| Compound | Symmetry | measured | Theory | Remark | Result |
|---|---|---|---|---|---|
| 4H-PbI2 | P6_3mc | PbI2 (P63mc): band gap 2.39 eV (film, differential reflectance) | GW (G0W0 from PBE) | - | computed band gap Eg 3.11 eV |
| hexagonal Ti9Nb | P-6m2 | - | WC | - | DOS near EF (about ±0.2 eV) 1.285 states/eV per atom |
| hexagonal HfSTe | P6_3mc | - | PBE+D3(BJ) | doubtful | DOS near EF (about ±0.2 eV) 0.281 states/eV per atom |
| CuBiH4 | R-3m | - | DFT-r2SCAN | - | DOS near EF (about ±0.2 eV) 0.237 states/eV per atom |